{"compound": "Mg3HgO4", "space_group": "Imm2", "method": "GGA-PBEsol", "bulk modulus [GPa]": 122}
{"compound": "ScIn2AlO6", "space_group": "C2/m, no. 12", "method": "GGA-PBEsol", "bulk modulus [GPa]": 180}
{"compound": "YScAu4", "space_group": "C2/m, no. 12", "method": "GGA-PBEsol", "bulk modulus [GPa]": 125}
{"compound": "Zr2ZnSi2", "space_group": "C2/c, no. 15", "method": "PET-OMat-S (machine-learned potential)", "bulk modulus [GPa]": 124}
{"compound": "Be4IrAl", "space_group": "F-43m, no. 216", "method": "PET-OMAD-S (machine-learned potential)", "bulk modulus [GPa]": 166}
{"compound": "Cs3Ag2I", "space_group": "P4/mmm, no. 123", "method": "GGA-PBEsol", "bulk modulus [GPa]": 10}
{"compound": "TaCu5", "space_group": "P4/mmm, no. 123", "method": "PET-MAD-S 1.6 (machine-learned potential)", "remark": "doubtful: it relaxed to a cell whose proportions differ from the given one's by over 8%", "bulk modulus [GPa]": 152}
{"compound": "Sc3TiAu4", "space_group": "P4/mmm, no. 123", "method": "MACE-MPA-0 (machine-learned potential)", "bulk modulus [GPa]": 92}
{"compound": "Zn3TeN4", "space_group": "I-42m, no. 121", "method": "PET-OMat-S (machine-learned potential)", "bulk modulus [GPa]": 129}
{"compound": "Zr2AgGa", "space_group": "P4/mmm, no. 123", "method": "PET-MAD-S 1.6 (machine-learned potential)", "bulk modulus [GPa]": 100}
{"compound": "YLu5Ru4In2", "space_group": "I4/mmm, no. 139", "method": "GGA-PBEsol", "bulk modulus [GPa]": 102}
{"compound": "MgTiO3", "space_group": "Cmcm, no. 63", "method": "GGA-PBEsol", "bulk modulus [GPa]": 179, "experiment": "MgTiO3 (R-3): bulk modulus 161 GPa (single crystal, high-pressure single-crystal X-ray diffraction)"}
{"compound": "MgZn2CdTe4", "space_group": "Pm", "method": "GGA-PBEsol", "bulk modulus [GPa]": 44}
{"compound": "BaYB2O6", "space_group": "R-3, no. 148", "method": "GGA-PBEsol", "bulk modulus [GPa]": 78}
{"compound": "ScZrNi2", "space_group": "P4/mmm, no. 123", "method": "GGA-PBEsol", "bulk modulus [GPa]": 123}
{"compound": "AcAgOS", "space_group": "P4/nmm", "method": "CAM-B3LYP", "bulk modulus [GPa]": 70}
{"compound": "HgZn7S4Se4", "space_group": "P3m1, no. 156", "method": "PET-OMat-S (machine-learned potential)", "bulk modulus [GPa]": 59}
{"compound": "Mg2Sn2P3As", "space_group": "C2, no. 5", "method": "SOGGA", "bulk modulus [GPa]": 59}
{"compound": "MgSbS2I", "space_group": "C2/m, no. 12", "method": "GGA-PBEsol", "bulk modulus [GPa]": 40}
{"compound": "Mg4Zn3HgAs4", "space_group": "P1, no. 1", "method": "MACE-MPA-0 (machine-learned potential)", "remark": "doubtful: it relaxed to a cell whose proportions differ from the given one's by over 8%", "bulk modulus [GPa]": 46}
{"compound": "Nb2WAu2", "space_group": "I4/mmm, no. 139", "method": "MACE-MPA-0 (machine-learned potential)", "bulk modulus [GPa]": 155}
{"compound": "ScInW2O8", "space_group": "P-3m1, no. 164", "method": "PET-OMat-S (machine-learned potential)", "bulk modulus [GPa]": 32}
{"compound": "NbAl4", "space_group": "R-3m, no. 166", "method": "MACE-MPA-0 (machine-learned potential)", "bulk modulus [GPa]": 105}
{"compound": "AgHgPSe4", "space_group": "Pc, no. 7", "method": "GGA-PBEsol", "bulk modulus [GPa]": 36}
{"compound": "RhCo3Pt2", "space_group": "P2/m, no. 10", "method": "GGA-PBEsol", "bulk modulus [GPa]": 244}
{"compound": "CaLaRu2Sn2", "space_group": "P4mm, no. 99", "method": "GGA-PBEsol", "bulk modulus [GPa]": 71}
{"compound": "ScCuIn", "space_group": "P63/mmc, no. 194", "method": "HSE06 hybrid DFT", "bulk modulus [GPa]": 83}
{"compound": "YVB4", "space_group": "P6/mmm, no. 191", "method": "GGA-PBEsol", "bulk modulus [GPa]": 224}
{"compound": "Ag2NaInBr4", "space_group": "P2/m, no. 10", "method": "GGA-PBEsol", "bulk modulus [GPa]": 33}
{"compound": "Ti3W3Ge2Si", "space_group": "P-62m", "method": "MACE-MPA-0 (machine-learned potential)", "bulk modulus [GPa]": 203}
{"compound": "NbAu2", "space_group": "I4/mmm", "method": "HSE06 hybrid DFT", "bulk modulus [GPa]": 172}
{"compound": "BaSrGa4O8", "space_group": "P-31m, no. 162", "method": "MACE-MPA-0 (machine-learned potential)", "bulk modulus [GPa]": 87}